Simulation summary

PBEsol run on tetragonal BaHf2W2S6 [P4/mmm] finished: volume per atom = 19.6 A^3/atom
r²SCAN run on monoclinic In2GaAlN4 [Pm] finished: volume per atom = 13.2 A^3/atom
PBEsol run on Mo2Pt [R32] finished: volume per atom = 15.0 A^3/atom
PBEsol run on Ni3Ag3Sn2 [Pm] finished: volume per atom = 15.3 A^3/atom
MACE-MPA-0 (machine-learned potential) run on hexagonal AgLi2CuS2 [P-6m2] finished: volume per atom = 16.7 A^3/atom
MACE-MPA-0 (machine-learned potential) run on orthorhombic NbSe2F [Amm2], pressurized to 6 GPa finished: volume per atom = 24.4 A^3/atom
r2SCAN+D3(BJ) run on trigonal VSnS2Se2 [P3m1], +0.8% equibiaxial strain in (0001) finished: volume per atom = 22.2 A^3/atom
MACE-MPA-0 (machine-learned potential) run on orthorhombic AsTaTe4 [Cmmm], pressurized to 0.5 GPa finished: volume per atom = 30.1 A^3/atom
PBE+D4 run on monoclinic Au4N3F3 [C2] finished: volume per atom = 14.7 A^3/atom
PBEsol run on tetragonal ThCu2Sn2 [P4/nmm] finished: volume per atom = 20.2 A^3/atom
r²SCAN run on cubic platinum silicide [Pm-3m], pressurized to 12 GPa finished: volume per atom = 13.5 A^3/atom; vs expt.: PtSi (Pnma) at ambient pressure: volume = 14.79 Å³/atom (diffraction)
r2SCAN+D4 run on monoclinic ordered Mg0.2Zn0.8O [C2/m], ε_[001] = +1.5%, uniaxial finished: volume per atom = 9.6 A^3/atom
SevenNet-l3i5 (machine-learned potential) run on Zn3InAlO6 [R3m] finished: volume per atom = 11.9 A^3/atom
PET-MAD-S 1.6+D3(BJ) (machine-learned potential) run on tetragonal NaLaZr2O6 [I-42m], +2% equibiaxial strain in (001) finished: volume per atom = 13.8 A^3/atom
r²SCAN run on monoclinic ZrTaVSi6 [P2] finished: volume per atom = 14.5 A^3/atom
PET-MAD-S 1.6+D3(BJ) (machine-learned potential) run on monoclinic ordered MoS1.25Se0.75 [Cm] finished: volume per atom = 18.8 A^3/atom
SevenNet-0 (machine-learned potential) run on tetragonal ScTaN2F2 [P-4m2] finished: volume per atom = 11.4 A^3/atom
PET-OMat-S (machine-learned potential) run on cubic platinum monogermanide [F-43m], pressurized to 4 GPa finished: volume per atom = 21.5 A^3/atom; vs expt.: PtGe (Pnma) at ambient pressure: volume = 16.14 Å³/atom (diffraction)
PET-OMat-S (machine-learned potential) run on Li2NiAlO4 [C2/m], +1.5% biaxial strain in the (001) plane finished: volume per atom = 8.6 A^3/atom
PBEsol run on monoclinic ordered Ga0.25Al0.75N [Cm] finished: volume per atom = 10.7 A^3/atom
MACE-MPA-0 (machine-learned potential) run on orthorhombic KTO [Cmcm] finished: volume per atom = 20.5 A^3/atom; vs expt.: KTaO3 (Pm-3m): volume = 12.69 Å³/atom (298 K, diffraction)
r²SCAN run on trigonal ScInGa2O6 [P-3m1] finished: volume per atom = 11.2 A^3/atom
GFN1-xTB (tight binding) run on InAs [Pa-3] finished: volume per atom = 24.1 A^3/atom; vs expt.: InAs (F-43m): volume = 27.79 Å³/atom (diffraction)
PBEsol run on orthorhombic LaNiGa2 [Cmmm], pressurized to 9 GPa finished: volume per atom = 17.7 A^3/atom